We ran QSGW on monoclinic As<sub>4</sub>Se<sub>3</sub>S<sub>3</sub> (Cm) and found that its QSGW direct band gap is 1.65 eV.

When tetragonal Hg<sub>4</sub>MgSeS<sub>4</sub> (I-4) is calculated with QSGW, the QSGW direct band gap is 1.50 eV.

When tetragonal Sc<sub>2</sub>O<sub>2</sub>Te (I4/mmm) is calculated with QSGW, the QSGW direct band gap is 3.12 eV.

When rhombohedral RuTiO<sub>3</sub> (R-3) is calculated with QSGW, the QSGW direct band gap is 2.04 eV.

When tetragonal SnGe<sub>2</sub>Si (I-42d) is calculated with QSGW, the QSGW direct band gap is 1.27 eV.

When trigonal Al<sub>2</sub>SiS<sub>2</sub> (P-3m1) is calculated with QSGW, the QSGW direct band gap is 2.78 eV.

When trigonal HfIn<sub>2</sub>Te<sub>4</sub> (P-3m1) is calculated with QSGW, the QSGW direct band gap is 1.44 eV.

When CsY2AsTe2 (P-3m1) is calculated with QSGW, the QSGW direct band gap is 2.59 eV.

We ran QSGW on orthorhombic GaMg<sub>2</sub>NaTe<sub>4</sub> (Pmn2<sub>1</sub>) and found that its QSGW direct band gap is 3.98 eV.

We ran QSGW on monoclinic SbO<sub>5</sub>P (C2/c) and found that its QSGW direct band gap is 7.49 eV.

When monoclinic GeAs (C2/m) is calculated with QSGW, the QSGW direct band gap is 1.36 eV. Experimentally, it has a band gap of 0.8 eV (monoclinic layered, single crystal, 77 K, scanning tunnelling spectroscopy).

When orthorhombic GaIn<sub>3</sub>N<sub>4</sub> (Pmn2<sub>1</sub>) is calculated with QSGW, the QSGW direct band gap is 1.76 eV.

When cubic Zn<sub>4</sub>Cd<sub>4</sub>S<sub>7</sub> (F-43m) is calculated with QSGW, the QSGW direct band gap is 2.71 eV.

We ran QSGW on thortveitite-type In<sub>2</sub>Si<sub>2</sub>O<sub>7</sub> and found that its QSGW direct band gap is 7.26 eV.

We ran QSGW on trigonal IrGa<sub>2</sub>Bi<sub>3</sub>O<sub>9</sub> (P-3) and found that its QSGW direct band gap is 2.96 eV.

We ran QSGW on zinc-blende BeTe and found that its QSGW direct band gap is 5.44 eV. Experimentally, it has a smallest direct gap of 4.1 eV (zinc blende, 300 K, optical reflection).